Calculated properties

## TiO2 [P4_2/nmc], lattice parameters set to ZrO2 values
PBE results
computed band gap: 1.71 eV
experimental value: unstrained TiO2 (I41/amd): band gap = 3.4 eV

## Pd2GeSi [P2_1/m], +2.25% biaxial strain parallel to (010)
SevenNet-l3i5 (machine-learned potential) results
E_strain: 4.070 meV per atom
mean in-plane normal stress in the tension-positive convention: 1.818 GPa

## ScN [P6_3/mmc], +2.25% shear, axes [0001] and [1-100]
LDA results
remark: doubtful: the gap is so narrow that the bands may be inverted
m_h* (harmonic average over directions): 0.328 mₑ

## YSc3AlN5 [Cm]
PET-OMat-S (machine-learned potential) results
remark: without LO-TO splitting
highest optical phonon frequency at Γ: 649 cm⁻¹

## InTe [P6_3/mmc]
PBE+D3(BJ) results
computed band gap: 0.26 eV
experimental value: InTe (P63/mmc): band gap = 1.8 eV (film, 2 layers, scanning tunnelling spectroscopy)

## Cs2Al2SO3 [R-3m], +1.5% biaxial strain parallel to (0001)
PBE results
atomic volume: 21.4 Å³ per atom

## BiSbS3 [Cm]
PBE+D3(BJ) results
m_h* (harmonic average over directions): 0.781 mₑ

## BaMgGa4 [Pmmm]
PBE results
atomic volume: 25.2 Å³ per atom

## CoNi [P4/mmm], -0.75% biaxial strain parallel to (001)
MACE-MPA-0 (machine-learned potential) results
E_strain: 1.135 meV per atom
mean in-plane normal stress in the tension-positive convention: -2.286 GPa

## cubic SrMoO3, lattice parameters set to BaMoO3 values
PBE results
average DOS within approximately ±0.2 eV of the Fermi level: 0.407 states/eV per atom
VRH shear modulus G: 68.30 GPa
E_Hill: 177.1 GPa
elastic constant C11: 253.3 GPa
elastic constant C12: 90.87 GPa
elastic constant C44: 60.82 GPa
experimental value: unstrained SrMoO3 (cubic perovskite, Pm-3m): shear modulus = 70 GPa

## WTaS4 [P-3m1]
rVV10 results
remark: doubtful
average DOS within approximately ±0.4 eV of the Fermi level: 0.328 states/eV per atom

## 1T-PtSe2 [P-3m1], +1.2% biaxial strain in the (0001) plane
PBE+D3(BJ) results
average DOS within approximately ±0.2 eV of the Fermi level: 0.251 states/eV per atom
E_strain: 3.255 meV per atom
mean in-plane normal stress in the tension-positive convention: 2.260 GPa

## Re4S5SeTe2 [P3m1]
rev-vdW-DF2 results
density ρ: 8.764 g/cm³
mean nearest-neighbor separation: 2.466 Å
length of lattice vector a: 3.255 Å
c: 25.59 Å
average distance from the Re site to its 6 nearest neighbors: 2.511 Å

## Zn6SeS2Te3 [P31m], +1.6% biaxial strain parallel to (0001)
PBEsol+D3 results
computed minimum direct energy gap: 0.441 eV

## TaHf3N4 [R-3m], at 1.5 GPa
PBEsol results
average DOS within approximately ±0.2 eV of the Fermi level: 0.339 states/eV per atom

## Y2ScInN4 [P2/m]
r²SCAN results
computed minimum direct energy gap: 1.211 eV

## CoPtNiAl [Pmmm]
PET-OMat-S (machine-learned potential) results
atomic volume: 12.6 Å³ per atom

## Ta2NbSi6 [C222]
SevenNet-l3i5 (machine-learned potential) results
atomic volume: 14.7 Å³ per atom

## TaSiC2 [P6_3mc]
MACE-MPA-0 (machine-learned potential) results
elastic constant C44: 39.09 GPa
Poisson's ratio (Voigt–Reuss–Hill average): 0.364
polycrystalline longitudinal sound velocity: 5.458 km/s
transverse elastic wave velocity in the polycrystal: 2.524 km/s
Θ_D (elastic): 365.0 K

## LiH [Fm-3m], +3% uniaxial strain along [110]
PBE+D3(BJ) results
lowest zone-center optical phonon frequency (negative if imaginary): 619.6 cm⁻¹

## Ag2CuSn [Pm], +1.6% uniaxial strain along [010]
PBEsol results
average DOS within approximately ±0.4 eV of the Fermi level: 0.262 states/eV per atom

## Y2GeSiO7 [Pm], -1% biaxial strain in the (001) plane
PBE results
atomic volume: 13.5 Å³ per atom

## ZnCd3Se4 [I-42m], [110] axis strained uniaxially by -1.6%
LDA results
atomic volume: 22.6 Å³ per atom

## CeRh2P2 [P4/nmm]
SCAN results
remark: doubtful: it includes the strain energy of another functional's geometry
formation enthalpy: -1.22 eV/atom